We ran PBEsol on triclinic GaInPAs (P1, triclinic) and found that its a-axis lattice constant is 4.075 angstrom, its cell parameter along the b axis is 7.064 angstrom and its c is 10.81 angstrom.
When a film, in (10-10) orientation, of ZrN (zirconium mononitride) (approximately 11 Å thick) is calculated with PBEsol, the a-axis lattice constant is 3.169 angstrom, the cell parameter along the b axis is 5.639 angstrom, the mean nearest-neighbour (NN) spacing is 2.237 angstrom and the thickness excluding van der Waals radii is 9.448 angstrom.
When a substitutional Bi impurity at the Sb site in tetragonal AlGaSb2 (P-4m2, tetragonal) (1 of 16 replaced) is calculated with PBEsol, the a-axis lattice constant is 4.344 angstrom, the c is 6.142 angstrom, the average distance from the dopant site to its 4 nearest neighbors is 2.716 angstrom and the ΔV_atom/V_atom is 0.594 %.
Experiment gives BaTiO3 (R3m) a = 5.657, c = 6.957 Å (diffraction). We ran PBE on rhombohedral barium titanium oxide (R3m, rhombohedral) and found that its a-axis lattice constant is 5.727 angstrom and its c is 7.070 angstrom.
When ZnSe (P63mc) is measured, a = 4.003, c = 6.54 Å (wurtzite). When wurtzite ZnSe (P63mc) is calculated with PBEsol, the a-axis lattice constant is 3.976 angstrom and the c is 6.533 angstrom.
We ran PBEsol on a substitutional Zr impurity at the Bi site in rhombohedral Al2BiLaO6 (R32, rhombohedral) (1 of 4 replaced) and found that its a-axis lattice constant is 5.343 angstrom, its c is 12.97 angstrom, its average distance from the dopant site to its 3 nearest neighbors is 2.198 angstrom and its ΔV_atom/V_atom is -0.693 %.
We ran PBE on a substitutional Cu impurity at the Co site (site 2 of 2) in tetragonal PdPtCo2Si2 (P-4m2, tetragonal) (with 25% copper) and found that its a-axis lattice constant is 3.924 angstrom, its c is 5.490 angstrom, its average distance from the dopant site to its 4 nearest neighbors is 2.400 angstrom and its ΔV_atom/V_atom is 1.592 %.
We ran PBEsol on a freestanding sheet of WNbTe2Se2 and found that its a-axis lattice constant is 3.374 angstrom, its cell parameter along the b axis is 5.943 angstrom, its mean nearest-neighbour (NN) spacing is 2.604 angstrom, its thickness excluding van der Waals radii is 3.870 angstrom, its average distance from Se to its 3 nearest neighbors is 2.555 angstrom and its average distance from Te to its 3 nearest neighbors is 2.761 angstrom.
We ran PBEsol on ScGaAl2O6 (Cm) and found that its a-axis lattice constant is 12.26 angstrom, its cell parameter along the b axis is 3.041 angstrom, its c is 5.823 angstrom, its ρ is 4.164 g/cm^3, its mean nearest-neighbour (NN) spacing is 1.841 angstrom and its average distance from Sc to its 6 nearest neighbors is 2.088 angstrom.
We ran PBEsol on a substitutional Zn impurity at the In site in rhombohedral GaInO3 (R32, rhombohedral) (with 25% zinc) and found that its a-axis lattice constant is 5.232 angstrom, its c is 13.85 angstrom, its average distance from the dopant site to its 6 nearest neighbors is 2.117 angstrom and its ΔV_atom/V_atom is -2.432 %.
When YNbO4 (β-fergusonite, C2/c) is measured, the density is 5.57 g/cm³ (calculated from cell). When monoclinic YNbO4 (yttrium niobate) (P2/c, monoclinic) is calculated with PBEsol, the a-axis lattice constant is 5.090 angstrom, the cell parameter along the b axis is 5.395 angstrom, the c is 5.281 angstrom, the ρ is 5.662 g/cm^3, the mean nearest-neighbour (NN) spacing is 1.967 angstrom and the lattice angle β of the conventional cell is 96.11 °.
We ran PBE on cubic Fe8CN (Fm-3m, cubic) and found that its a-axis lattice constant is 7.576 angstrom.
We ran r²SCAN on orthorhombic GaAlIn2P3As (Amm2, orthorhombic) and found that its a-axis lattice constant is 4.052 angstrom, its cell parameter along the b axis is 8.073 angstrom and its c is 11.50 angstrom.
When RuCoNiAl (F-43m) is calculated with PBEsol, the a-axis lattice constant is 5.745 angstrom, the ρ is 8.608 g/cm^3, the mean nearest-neighbour (NN) spacing is 2.487 angstrom and the minimum nearest-neighbour distance is 2.487 angstrom.
When trigonal SbNbS4 (P3m1, trigonal) is calculated with PBE+D3(BJ), the a-axis lattice constant is 3.498 angstrom and the c is 11.72 angstrom.
When La substituting for Ba (site 1 of 2) in BaNbO3 (P63/mmc) (1 in 6) is calculated with LDA, the a-axis lattice constant is 5.803 angstrom, the c is 13.91 angstrom, the average distance from the dopant site to its 12 nearest neighbors is 2.886 angstrom and the ΔV_atom/V_atom is -0.844 %.
When a substitutional Zn impurity at the Cu site in lautite (CuAsS) (with 25% zinc) is calculated with r²SCAN, the a-axis lattice constant is 11.36 angstrom, the cell parameter along the b axis is 4.012 angstrom, the c is 5.198 angstrom, the average distance from the dopant site to its 4 nearest neighbors is 2.396 angstrom and the ΔV_atom/V_atom is 2.442 %.
When a substitutional Fe impurity at the Co site in orthorhombic NiPt2Co (Cmmm, orthorhombic) (with 12.5% iron) is calculated with PBEsol, the a-axis lattice constant is 5.341 angstrom, the cell parameter along the b axis is 14.50 angstrom, the c is 2.672 angstrom, the average distance from the dopant site to its 12 nearest neighbors is 2.642 angstrom and the ΔV_atom/V_atom is 0.213 %.
We ran PBE on rhombohedral NbTa4C5 (R-3m, rhombohedral) and found that its a-axis lattice constant is 3.168 angstrom and its c is 38.79 angstrom.
When Pb substituting for In in CuInGeS4 (I-4) (1 in 5) is calculated with PBE, the a-axis lattice constant is 5.696 angstrom, the c is 10.21 angstrom, the average distance from the dopant site to its 4 nearest neighbors is 2.741 angstrom and the ΔV_atom/V_atom is 2.198 %.
We ran rev-vdW-DF2 on trigonal ZrWSeTe3 (P3m1, trigonal) and found that its a-axis lattice constant is 3.655 angstrom and its c is 13.73 angstrom.
When SrHfN2 (R-3m) is measured, a = 3.345, c = 17.678 Å (powder X-ray diffraction). When alpha-NaFeO2-type SrHfN2 (R-3m) is calculated with LDA, the a-axis lattice constant is 3.293 angstrom, the c is 17.47 angstrom, the ρ is 8.934 g/cm^3, the mean nearest-neighbour (NN) spacing is 2.316 angstrom and the minimum nearest-neighbour distance is 2.226 angstrom.
We ran r²SCAN on In substituting for Si in NiSi2 (Fm-3m) (1 in 16) and found that its a-axis lattice constant is 5.434 angstrom, its average distance from the dopant site to its 4 nearest neighbors is 2.462 angstrom and its ΔV_atom/V_atom is 2.637 %.
When trigonal Bi2AlGa (P3m1, trigonal) is calculated with PBEsol, the a-axis lattice constant is 4.466 angstrom, the c is 7.355 angstrom, the ρ is 6.726 g/cm^3, the mean nearest-neighbour (NN) spacing is 2.739 angstrom and the minimum nearest-neighbour distance is 2.739 angstrom.
We ran PBEsol on CsAg2I3 (Cmcm) and found that its a-axis lattice constant is 11.32 angstrom, its cell parameter along the b axis is 13.96 angstrom and its c is 5.851 angstrom.
When a substitutional Bi impurity at the Ge site (next to 1 Ge, 4 Si and 5 W) in monoclinic WGeSi (Cm, monoclinic) (with 11.1% bismuth) is calculated with PBE, the a-axis lattice constant is 12.89 angstrom, the cell parameter along the b axis is 3.309 angstrom, the c is 8.192 angstrom, the average distance from the dopant site to its 10 nearest neighbors is 2.807 angstrom and the ΔV_atom/V_atom is 3.187 %.
Experiment gives HfTiO4 (Pbcn) a density of 7.21 g/cm³. We ran PBE on monoclinic HfTiO4 (hafnium titanate) (P2_1, monoclinic) and found that its a-axis lattice constant is 5.006 angstrom, its cell parameter along the b axis is 5.061 angstrom, its c is 5.189 angstrom, its ρ is 7.438 g/cm^3, its mean nearest-neighbour (NN) spacing is 1.993 angstrom and its lattice angle β of the conventional cell is 99.64 °.
In experiments on LaInO3 (Pnma), a = 5.933, b = 8.22, c = 5.712 Å (powder XRD, on the paper's own axes). We ran PBEsol on orthorhombic lanthanum indate (Pnma, orthorhombic) and found that its a-axis lattice constant is 5.947 angstrom, its cell parameter along the b axis is 8.219 angstrom, its c is 5.701 angstrom, its ρ is 7.192 g/cm^3, its mean nearest-neighbour (NN) spacing is 2.206 angstrom and its average distance from In to its 6 nearest neighbors is 2.173 angstrom.
When orthorhombic NiPdGe2 (Pmn2_1, orthorhombic) is calculated with PBEsol, the a-axis lattice constant is 3.485 angstrom, the cell parameter along the b axis is 5.574 angstrom, the c is 5.989 angstrom, the ρ is 8.859 g/cm^3, the mean nearest-neighbour (NN) spacing is 2.405 angstrom and the minimum nearest-neighbour distance is 2.399 angstrom.
We ran r²SCAN on a substitutional Pb impurity at the Zr site (3-fold site) in hexagonal MoZrN2 (P-6, hexagonal) (with 11.1% lead) and found that its a-axis lattice constant is 5.302 angstrom, its c is 5.831 angstrom, its average distance from the dopant site to its 3 nearest neighbors is 2.357 angstrom and its ΔV_atom/V_atom is 1.442 %.
When a substitutional N impurity at the O site (site 5 of 5) in monoclinic TiSiO4 (titanium orthosilicate) (C2, monoclinic) (with 4.17% nitrogen) is calculated with PBEsol, the a-axis lattice constant is 5.611 angstrom, the cell parameter along the b axis is 9.682 angstrom, the c is 9.088 angstrom, the average distance from the dopant site to its 2 nearest neighbors is 1.786 angstrom and the ΔV_atom/V_atom is 0.361 %.
We ran rev-vdW-DF2 on a substitutional Sb impurity at the S site (next to 3 Mo) in trigonal MoWS2Te2 (P3m1, trigonal) (with 12.5% antimony) and found that its a-axis lattice constant is 3.373 angstrom, its c is 13.32 angstrom, its average distance from the dopant site to its 3 nearest neighbors is 2.737 angstrom and its ΔV_atom/V_atom is 1.802 %.